CaAl2Si2 (calcium aluminum silicide) in P-3m1, (11-20) slab, 6.2 Å slab | DFT-PBE | work function Φ: 4.17 eV
BaNaCuO2 in C2/c | AM05 | me*: 0.86 m_0
(0 0 1) Ag surface in Fm-3m, 4.0 Å slab | DFT-PBEsol | density of states within about 0.2 eV of the Fermi energy: 0.314 states/eV per atom
(1 1 0) cubic GaSb surface, 4.3 Å slab | DFT-PBE | ionization potential (IP): 4.61 eV; vs lab value: ionisation energy = 4.76 eV (single crystal, (110) face, photoelectric threshold)
Ge5SiC2 in P3m1, neutral C vacancy (site 2 of 2), 32-atom cell | GFN1-xTB (tight binding) | density of states within about 0.4 eV of the Fermi energy: 0.210 states/eV per atom
Ge2MnTe4 in R3m, free-standing 2D crystal, 2-layer stack | DFT (LDA) | magnetic moment: 0.44 Bohr magnetons per atom
SiC in P3m1, P substituting for C (site 1 of 5), sublattice concentration 1/20 | DFT-HSE06 (remark: doubtful) | total magnetic moment per cell: 0.500 μB | largest on-site spin moment: 0.007 μB
WNbSe2Te2 in P3m1, Sb substituting for Te (next to 3 Nb), sublattice concentration 1/8 | PET-OMat-S (machine-learned potential) (remark: doubtful: it includes the strain energy of another functional's geometry) | ΔE_sub: 1.13 eV
(1 1 0) Heusler InMnNi2 surface, 4.3 Å slab | DFT (LDA) | density of states within about 0.2 eV of the Fermi energy: 0.805 states/eV per atom | spin polarization around the Fermi energy: -9.66 % | largest on-site spin moment: 3.540 μB
Ti6CN5 in Cmmm, neutral interstitial B atom, 24 atoms per supercell, pure elements as reference | WC (remark: doubtful: it includes the strain energy of another functional's geometry) | E_f: 4.36 eV
ZrPtGe2 (zirconium platinum germanide) in Pmn21, (1 0 0) slab, 4.1 Å slab | DFT-PBE | surface energy γ: 1.07 J/m²
Ta-W-Ru compound Ta2WRu in P4/mmm, Ti substituting for Ta, sublattice concentration 1/16 | PET-OMAD-S (machine-learned potential) | ΔE_sub: -0.28 eV
ordered Sn0.5Ge0.5Sb in R3m | DFT-PBEsol | density of states within about 0.2 eV of the Fermi energy: 0.360 states/eV per atom
EuCd2As2 (europium cadmium arsenide) in P-3m1, (0001) slab, 7.1 Å slab | DFT-PBEsol | surface energy γ: 0.54 J/m²
NbIrGe (niobium iridium germanide) in Pnma, (0 0 1) slab, 14.9 Å slab | DFT-PBE | mean nearest-neighbour distance: 2.555 Å | slab thickness between the outermost nuclei: 13.61 Å | shortest nearest-neighbor distance: 2.442 Å
ZnO (zinc oxide) in I4/mmm, Fe substituting for Zn, biaxial ε∥ = -0.8% on (001), 25% Fe | DFT-HSE06 | theoretical maximum gap around the Fermi energy: 0.634 eV | theoretical occupied-unoccupied gap: 0.634 eV | total magnetic moment per cell: 4.001 μB | largest on-site spin moment: 3.683 μB; vs lab value: undoped ZnO (phase not stated): band gap = 3.4 eV (bulk, experimental value)
(1 1 0) monoclinic Cr3Te4 surface, 3.7 Å slab | DFT-PBE | work function Φ: 4.55 eV; vs lab value: Cr3Te4 (C2/m): work function = 5.49 eV (film, 7 nm, synchrotron photoemission)
Mg3Cd2Be3S8 (magnesium cadmium beryllium sulfide) in Cmm2 | DFT-PBEsol | harmonic mean of the directional hole effective masses: 0.599 m_0
L12 Pd3Fe in Pm-3m, (111) surface, 4.4 Å film | DFT-r2SCAN | magnetic moment: 1.07 Bohr magnetons per atom
Au3In in Pmmn, neutral Au vacancy (site 1 of 2), 32-atom cell, Au-rich | DFT-PBEsol | E_f: 0.40 eV
NbMoS2Se2 in P3m1, As substituting for S (next to 3 Mo), under -0.8% of biaxial strain in the (0001) plane, 1 in 8 | PET-OMAD-S (machine-learned potential) (remark: doubtful: it includes the strain energy of another functional's geometry) | ΔE_sub: 1.50 eV
Pb2Sb3AsO12 in P312 | DFT (LDA) (remark: doubtful: it includes the strain energy of another functional's geometry) | alloy formation enthalpy from the P-31m parent compounds PbAs2O6 and PbSb2O6: 15.44 meV atom⁻¹
AgCuPdSn in Pmn21 | PET-MAD-S 1.6 (machine-learned potential) | G_VRH: 24.15 GPa | isotropic Young's modulus in the Voigt–Reuss–Hill (VRH) scheme: 67.36 GPa | Poisson's ratio (Voigt–Reuss–Hill average): 0.395 | polycrystalline longitudinal sound velocity: 3.695 km s⁻¹ | transverse elastic wave velocity in the polycrystal: 1.542 km s⁻¹ | θD from the mean sound velocity: 205.2 K
BiSbTe3 in R3m, sheet, 3 layers | HSE06@PBE | theoretical band gap: 0.56 eV